Crystal & Space group & Case & Theory & Remark & Result & experimental value \\
\hline
SnSiO4 & Cmmm & - & GGA-PBE & - & lattice constant a 6.328 Å; lattice constant b 6.506 Å; lattice constant c 2.979 Å & - \\
ordered Hf0.5Zr0.5S1.5Se0.5 & P3m1 & neutral hafnium vacancy defect (next to 6 S), 36-atom host supercell & HSE06@PBE & - & theoretical widest gap near the Fermi level 1.217 eV; theoretical gap between filled and empty levels 1.217 eV & - \\
AlAs6Ga3In2 & Cm & - & r²SCAN & - & density 5.142 g/cm³; mean distance to the nearest neighbour 2.480 Å; lattice constant a 21.42 Å; lattice constant b 4.112 Å; lattice constant c 7.113 Å; β of the conventional cell 109.3 ° & - \\
ordered GaAs0.8Sb0.2 & Cm & neutral gallium vacancy defect (site 3 of 5), 30-atom host supercell & HSE03 & doubtful & net spin moment of the cell 0.000 μB; largest spin moment on one atom 0.000 μB & - \\
Al9AuCaCo & P-6m2 & gallium dopant on an aluminum site (10-fold site), 1 of 18 replaced & GGA-PBE & doubtful: it includes the strain energy of another functional's geometry & substitution energy 0.1 eV & - \\
Hf3InN4 & Pm-3m & - & GGA-PBEsol & - & lattice constant a 4.547 Å & - \\
GePb & F-43m & - & GGA-PBE & - & lattice constant a 6.427 Å; density 7.002 g/cm³; mean distance to the nearest neighbour 2.783 Å; shortest distance between two atoms 2.783 Å & - \\
monoclinic HfO2(001) surface & - & film thickness 10.5 Å & HSE & doubtful: the cells may differ in a second way, such as a distortion that only some of them made, so their differences needn't come from the stated change & theoretical band gap 5.8 eV & bulk HfO2 (P21/c): band gap 5.9 eV \\
ordered In0.4Ga0.4Al0.2As(010) surface & Cm & film thickness 6.1 Å & SevenNet-l3i5 (machine-learned potential) & - & surface energy 0.5 J/m² & - \\
zinc-blende AlP & F-43m & - & HSE & - & theoretical band gap 2.3 eV & band gap 2.42 eV (zincblende, 300 K, indirect) \\
ClOPr & P4/nmm & - & DFT-LDA & - & density of states within about 0.2 eV of the Fermi level 3.366 states/eV per atom; spin polarisation near the Fermi level 100 %; largest spin moment on one atom 1.899 μB & - \\
FeIrMn2 & Fm-3m & neutral Ir-on-Mn antisite, 32-atom cell, from the pure elements & LAK & doubtful: it includes the strain energy of another functional's geometry & formation energy -0.5 eV & - \\
ordered In0.2Ga0.8As & I-4 & - & GGA-PBEsol & without LO-TO splitting & highest zone-center phonon frequency 264 cm⁻¹ & - \\
high-temperature clinoenstatite (MgSiO3) & C2/c & Au substituting for Mg (site 2 of 2), 1 in 8 & LAK & - & net spin moment of the cell 1 μB; largest spin moment on one atom 0.602 μB & - \\
MoS2 & - & ultrathin sheet, at an in-plane biaxial strain of -2.4% & GGA-PBE & - & ionization potential 5.8 eV & - \\
CoNiSi2(010) surface & Pmc2_1 & film thickness 17.3 Å & DFT-LDA & - & density of states within about 0.2 eV of the Fermi level 0.417 states/eV per atom & - \\
TlI & Fm-3m & - & GGA-PBE & - & lattice constant a 7.122 Å; density 6.091 g/cm³; mean distance to the nearest neighbour 3.561 Å; shortest distance between two atoms 3.561 Å & TlI (phase not stated): density 7.3 g/cm³ (one of two forms listed, form not named) \\
ordered In0.25Ga0.75Te0.5Se0.5 & P3m1 & mercury dopant on a gallium site (next to 1 Ga and 3 Se), 1 of 12 replaced & PBE+D3 & doubtful & net spin moment of the cell 0.000 μB; largest spin moment on one atom 0.000 μB & - \\
half-Heusler FeNbSb(110) surface & - & film thickness 16.8 Å & r²SCAN & doubtful & mean distance to the nearest neighbour 2.494 Å; distance between the film's outermost nuclei 15.03 Å; shortest distance between two atoms 2.344 Å & - \\
AlIn2N3 & Imm2 & - & GGA-PBEsol & - & lattice constant a 3.359 Å; lattice constant b 10.16 Å; lattice constant c 4.787 Å; density 6.072 g/cm³; mean distance to the nearest neighbour 1.981 Å; shortest distance between two atoms 1.886 Å & - \\
orthorhombic GeS & Pnma & ultrathin sheet, 3-layer slab & rev-vdW-DF2 & - & ionization potential 5.1 eV & GeS (orthorhombic (GeS-type, Pnma)): ionisation energy 5.7 eV (photoemission) \\
ordered In0.5Al0.125Ga0.375Se0.5Te0.5 & - & ultrathin sheet & PBE0@PBE & doubtful & electron affinity 4.0 eV & - \\
ordered CdS0.8Se0.2(11-20) surface & R3m & film thickness 6.3 Å & GGA-PBE & - & surface energy 0.4 J/m² & - \\
HfPtBi & I4mm & neutral Hf interstitial, 27-atom cell & GGA-PBEsol & - & density of states within about 0.4 eV of the Fermi level 0.617 states/eV per atom & - \\
BiCaFS2 & P4/nmm & ultrathin sheet, 2-layer slab & r2SCAN+D3(BJ) & doubtful: the k-points may have missed a band edge, or a crossing of bands & electron affinity 4.3 eV & - \\
CdTi2 & I4/mmm & neutral titanium vacancy defect, 27-atom host supercell & r²SCAN & - & density of states within about 0.4 eV of the Fermi level 0.797 states/eV per atom & - \\
As2MgO8Si & Amm2 & neutral interstitial hydrogen atom, 24-atom host supercell & GGA-PBEsol & - & net spin moment of the cell 0.993 μB; largest spin moment on one atom 0.176 μB & - \\
NaCl-type BaO(001) surface & - & film thickness 8.2 Å & DFT-LDA & - & electron affinity 1.3 eV & BaO (Fm-3m): electron affinity 1 eV \\
AlO3Sc & R32 & gallium dopant on an aluminum site, 1 of 8 replaced & GGA-PBEsol & - & lattice constant a 5.079 Å; lattice constant c 13.61 Å; mean distance from the doped site to its 6 nearest neighbours 2.021 Å; change in volume per atom 0.750 % & - \\
CoFe7 & Im-3m & neutral iron antisite on the cobalt site, 32-atom host supercell & r²SCAN & - & density of states within about 0.4 eV of the Fermi level 0.610 states/eV per atom; spin polarisation near the Fermi level -53.52 %; net spin moment of the cell 81.56 μB; largest spin moment on one atom 2.812 μB & - \\
Ru2Co3AgAl6 & P-3m1 & - & WC & - & density of states within about 0.4 eV of the Fermi level 0.523 states/eV per atom; spin polarisation near the Fermi level -0.77 %; largest spin moment on one atom 0.099 μB & - \\
matlockite-type BrFPb(100) surface & - & film thickness 4.1 Å & rev-vdW-DF2 & doubtful: it includes the strain energy of another functional's geometry & surface energy 0.3 J/m² & - \\